Computed values

With DFT (PBEsol), we obtain for Cu2CdSnO4 (C2/m) (-2% biaxial strain in the (001) plane) an elastic strain energy of 8.437 meV per atom and a mean in-plane stress (negative in compression) of -4.490 GPa. With DFT (r2SCAN), we obtain for In2Ag3Bi2 (C2/m, no. 12) a density of states N(E) averaged over approximately EF ± 0.2 eV of 0.347 states/eV per atom. Calculations on WMoSe2Te2 (P-6m2) with DFT-LDA yield an electron effective mass of 0.48 m₀. Calculations on K2Be2AsBi (P-6m2, no. 187) with DFT (PBE) (remark: doubtful; without LO-TO splitting) yield an ω_max(Γ) of 782 cm-1. With DFT (PBE), we obtain for Fe4CdB4Pb (Cmmm, no. 65) (at 16 gigapascals) a density of states N(E) averaged over approximately EF ± 0.2 eV of 0.529 states/eV per atom, a spin polarization near EF of -0.46 % and a maximum local spin moment of 1.045 μ_B. Calculations on GeZn2O3 (P3m1, no. 156) with hybrid DFT (HSE06) yield a computed direct band gap of 1.520 eV. Calculations on GeSSe (P3m1, no. 156) with PBE+D3(BJ) (remark: without LO-TO splitting) yield an ω_max(Γ) of 350 cm-1. Calculations on ZrS (zirconium monosulfide) (P63/mmc, no. 194) with DFT (PBE) (remark: doubtful) yield a density of states N(E) averaged over approximately EF ± 0.2 eV of 0.374 states/eV per atom and an average Fermi velocity of 4.312 10⁵ m/s. Calculations on In3Na5O4 (C2/m, no. 12) with DFT (PBE) yield a Na-site bond length averaged over the 2 nearest neighbours of 2.290 angstrom. With PBE+D3(BJ), we obtain for Nb2SSeTe2 (P3m1) a ρ_calc of 6.703 g/cm3, a ⟨dNN⟩ of 2.616 angstrom, a lattice parameter along the a axis of 3.490 angstrom, a length of lattice vector c of 12.96 angstrom and a Nb-site bond length averaged over the 6 nearest neighbours of 2.662 angstrom. With DFT (PBEsol), we obtain for kotulskite (PdTe) (P63/mmc) a frequency of the lowest Γ-point optical mode (negative values denote imaginary frequencies) of 77.56 cm-1. Calculations on Cd2HgS2Se (P3m1, no. 156) (-0.8% (0001) biaxial strain) with DFT (r2SCAN) yield an elastic strain energy of 1.125 meV per atom and a mean in-plane stress (negative in compression) of -0.726 GPa. With DFT (PBEsol), we obtain for KFeCl4 (potassium tetrachloroferrate(III)) (P21/c, no. 14) (ferromagnetic configuration) a net spin moment of 0.83 Bohr magnetons per atom. With DFT (PBE), we obtain for monoclinic HfO2 (P21/c) (-1% biaxial strain in the (100) plane) a lattice parameter along the a axis of 5.206 angstrom, a b of 5.165 angstrom, a length of lattice vector c of 5.289 angstrom, a ρ_calc of 9.974 g/cm3, a ⟨dNN⟩ of 2.087 angstrom and a shortest center-to-vertex distance in the Hf coordination polyhedron of 2.055 angstrom. When HfO2 (P21/c) is measured, a = 5.116, b = 5.172, c = 5.295 Å (on the paper's own axes). When unstrained HfO2 (monoclinic, baddeleyite type, P21/c) is measured, the density is 10.108 g/cm³ (298 K, X-ray density). Calculations on RuNi (P4/mmm, no. 123) ([001], [100] shear strain component = +3%) with DFT-LDA yield a frequency of the lowest Γ-point optical mode (negative values denote imaginary frequencies) of 176.1 cm-1. With hybrid DFT (HSE06), we obtain for a sheet of MnBi2S4 a maximum local spin moment of 4.478 μ_B. With DFT (r2SCAN), we obtain for Ba3ZrSn2O9 (Pmm2, no. 25) (in the Ba3ZrTi2O9 lattice) a ⟨dNN⟩ of 2.197 angstrom and a Sn-site bond length averaged over the 5 nearest neighbours of 2.031 angstrom. Calculations on LaYO3 (lanthanum yttrium oxide) (P21/m, no. 11) with MACE-MPA-0 (machine-learned potential) yield an average volume per atom of 15.2 Å³ per atom. Calculations on wurtzite boron phosphide (P63mc, no. 186) (at 2.5 gigapascals) with WC (remark: without LO-TO splitting) yield an ω_max(Γ) of 830 cm-1. In the lab, BP (zinc blende, F-43m) at ambient pressure shows a highest zone-centre phonon of 794 cm⁻¹ (300 K, Raman scattering). With GFN1-xTB (tight binding), we obtain for Pd (palladium) an average volume per atom of 15.8 Å³ per atom. In experiments on it, the volume is 14.75 Å³/atom (diffraction). Calculations on monoclinic lithium zirconate with HSE06@PBE yield a computed bandgap of 5.84 eV. In the lab, it shows a smallest direct gap of 5.5 eV (powder, UV-vis diffuse reflectance). With DFT (r2SCAN), we obtain for 4H-silicon carbide (+3% [0001] uniaxial strain) (remark: without LO-TO splitting) an ω_max(Γ) of 880 cm-1. Experiment gives unstrained SiC (3-layer polytype, F-43m) a highest zone-centre phonon of 795 cm⁻¹ (Raman). With DFT (PBEsol), we obtain for Mg2HfSiO6 (R3, no. 146) a computed direct band gap of 4.814 eV. With DFT (PBE), we obtain for cubic lanthanum dihydride an elastic stiffness coefficient c44 of 47.22 GPa, a Poisson's ratio (Hill) of 0.272, a longitudinal wave velocity of the polycrystalline aggregate of 4.553 km/s, a transverse elastic wave velocity in the polycrystal of 2.549 km/s and a Debye temperature (elastic) of 341.9 K. In experiments on it, the Debye temperature is 243 K. Calculations on KAg2BN2 (I4/mmm, no. 139) with DFT-LDA (remark: doubtful) yield a density of states N(E) averaged over approximately EF ± 0.2 eV of 0.062 states/eV per atom. Calculations on SnZr2WS8 (P3m1, no. 156) with rev-vdW-DF2 yield a lattice parameter along the a axis of 3.563 angstrom, a length of lattice vector c of 23.19 angstrom, a ρ_calc of 4.830 g/cm3 and a ⟨dNN⟩ of 2.535 angstrom. With WC, we obtain for Mg2SiO4 (Fd-3m) (remark: without LO-TO splitting) an ω_max(Γ) of 792 cm-1. Experiment gives Mg2SiO4 (Fd-3m) a highest zone-centre phonon of 834 cm⁻¹ (Raman). Calculations on Ga3NPAs (P3m1) with SevenNet-l3i5 (machine-learned potential) yield a formation energy per atom of -0.18 eV/atom. With DFT (PBE), we obtain for a 2D sheet of ordered In0.5Ga0.5Te a ⟨dNN⟩ of 2.724 angstrom, a thickness between the outermost atoms of 5.332 angstrom, a lattice parameter along the a axis of 4.253 angstrom and a Te-site bond length averaged over the 3 nearest neighbours of 2.799 angstrom. With DFT-LDA, we obtain for D022 tantalum trialuminide (I4/mmm, no. 139) (-1% [110] uniaxial strain) a computed bandgap of 0.00 eV. Measurements on unstrained TaAl3 (I4/mmm) find a band gap of 0 eV (metallic, no gap). Calculations on GeCO4 (C2, no. 5) with DFT-LDA yield a formation energy per atom of -1.52 eV/atom. With SevenNet-0 (machine-learned potential), we obtain for Mo4MnFeB4 (P4/m, no. 83) a B0 of 296 GPa.